Simulation summary

Within OFR2, Ta2SiSeTe (space group P3m1) is found to have a mean density of states in a window of roughly ±0.2 eV centred on EF of 0.270 states/eV per atom. Within WC, RhLiSe2 (space group P-3m1) (pressurized to 8 GPa) is found to have an atomic volume of 16 Å³/atom. Sn6Cu4AuCo (space group P-3m1) was studied in r2SCAN meta-GGA, where its atomic volume equals 19 Å³/atom. When Mn3Ge (hexagonal kagome, antiferromagnetic, P63/mmc) is measured, the bulk modulus is 65.9 GPa (single crystal, 300 K, resonant ultrasound spectroscopy). Within r2SCAN meta-GGA, Mn3Ge (space group Pm-3m) (remark: doubtful) is found to have a bulk modulus of 129 GPa. Within HSE12, Sc2MgO (space group R-3m) is found to have a θD^el of 520.8 K. Within DFT-LDA, SbSe2 (space group C2/m) (+2% biaxial (001) strain at constant perpendicular cell length) is found to have a harmonic average of the effective mass of holes over crystal directions of 0.213 m0. V7Mo2 (space group C2/m) (+2.25% biaxial strain in the (100) plane) was studied in PET-MAD-S 1.6 (machine-learned potential), where its strain energy equals 10.76 meV atom⁻¹ and its mean in-plane stress (negative in compression) equals 5.495 GPa. Zn3Mg3Se4Te2 (space group P3m1) (in the Mg3Cd3Se4Te2 lattice) was studied in EV93, where its conduction-band effective mass equals 0.17 m0. Within DFT (PBEsol), FeMnLu3Sb3O14 (space group R-3m) (in the La3MnFeSb3O14 lattice) is found to have a net magnetic moment μ of 0.4 μB per atom. When V2O5 (Pmmn) is measured, the volume is 12.80 Å³/atom (292 K, diffraction). Within PET-MAD-S 1.6 (machine-learned potential), V2O5 (space group Pbam) is found to have an atomic volume of 14 Å³/atom. Hg2Cd5STe6 (space group Cm) ((001) in-plane biaxial strain of -1.2%) was studied in HSE06 hybrid DFT, where its computed band gap Eg equals 1.0 eV. W6S3O (space group Amm2) was studied in HSE06 hybrid DFT, where its computed band gap Eg equals 0.0 eV. Within DFT (PBEsol), ZnMg2GeO4 (space group C2/m) is found to have a computed band gap Eg of 2.0 eV. PdAu2Sn4 (space group R-3m) was studied in DFT (PBEsol) (remark: without LO-TO splitting), where its highest Γ-point phonon frequency equals 181 cm^-1. Within vdW-DF2, Co2BeSi (space group P4/mmm) is found to have an elastic tensor component C13 of 131.2 GPa, an elastic tensor component C33 of 317.8 GPa, an elastic tensor component C44 of 114.3 GPa, a Poisson's ratio (Hill) of 0.289, a longitudinal sound velocity vl (polycrystalline) of 7.023 km/s and an isotropic aggregate VS of 3.827 km/s. Rh5VNb4 (space group P4/mmm) was studied in PET-OMat-S (machine-learned potential), where its formation energy per atom equals -0.4 eV/atom. MnFe5In4 (space group P4/mmm) was studied in PBEsol+SOC, where its mean density of states in a window of roughly ±0.2 eV centred on EF equals 1.177 states/eV per atom, its maximum site-projected spin moment equals 2.137 μ_B and its maximum on-site orbital magnetic moment (absolute value) equals 0.108 μ_B. HfWNb2O8 (space group Cmmm) was studied in DFT (PBEsol), where its θD^el equals 504.6 K. CaS2C2O6F6 (space group R-3) (-1.2% biaxial strain in the (0001) plane) was studied in PET-OMat-S+D3(BJ) (machine-learned potential), where its strain energy equals 0.082 meV atom⁻¹ and its mean in-plane stress (negative in compression) equals -0.110 GPa. Within r2SCAN meta-GGA, Ni7Zn (space group Fm-3m) is found to have a mean density of states in a window of roughly ±0.2 eV centred on EF of 0.988 states/eV per atom, a spin polarization near the Fermi level of -67.40 % and a maximum site-projected spin moment of 0.751 μ_B. Al12NiCo (space group P-1) (ε_[001] = +1.2%, uniaxial) was studied in r2SCAN meta-GGA, where its atomic volume equals 15 Å³/atom. Within PET-MAD-S 1.6 (machine-learned potential), Au4Pd3Hf2 (space group C2/m) (remark: without LO-TO splitting) is found to have a highest Γ-point phonon frequency of 171 cm^-1. Within r2SCAN meta-GGA, Ni5Pt3 (space group R-3m) (pressurized to 2.5 GPa) is found to have an atomic volume of 13 Å³/atom. ordered CsTa0.25Nb0.75N2 (space group P-4) was studied in DFT-LDA, where its harmonic average of the effective mass of holes over crystal directions equals 0.599 m0. PbAl2MnO6 (space group R3) was studied in MACE-MPA-0 (machine-learned potential) (remark: not the ground state), where its minimum optical phonon frequency ω_min at the Γ point (imaginary modes negative) equals 88.63 cm^-1. InPd (space group C2/m) was studied in DFT-LDA, where its mean density of states in a window of roughly ±0.2 eV centred on EF equals 0.372 states/eV per atom. Within rev-vdW-DF2, BiSbSe3 (space group C2/m) is found to have a formation energy per atom of -0.3 eV/atom. When FeSn (hexagonal kagome (CoSn type), P6/mmm) is measured, the ordered moment is 1.85 μB (for Fe, 100 K). iron monostannide (space group C2/m) (opposite spins on successive (010) layers) was studied in DFT (PBEsol), where its mean density of states in a window of roughly ±0.4 eV centred on EF equals 0.909 states/eV per atom, its maximum site-projected spin moment equals 2.000 μ_B and its energy relative to the ferromagnetically initialized state equals 76.66 meV per Fe atom. Within r2SCAN+rVV10, C7H5As (space group Pc) is found to have a harmonic average of the effective mass of holes over crystal directions of 1.533 m0. Al2H2FBr3 (space group P3m1) was studied in PET-MAD-S 1.6+D3(BJ) (machine-learned potential), where its minimum optical phonon frequency ω_min at the Γ point (imaginary modes negative) equals -212.7 cm^-1. Measurements on S (Fddd) at ambient pressure find a volume of 25.32 Å³/atom (diffraction). Within DFT-LDA, sulphur (space group P42/mnm) (pressurized to 4 GPa) is found to have an atomic volume of 18 Å³/atom. Sb2Se2Te (space group R3m) (+2.25% shear strain between [11-20] and [1-100]) was studied in HSE06+D3, where its computed band gap Eg equals 0.6 eV.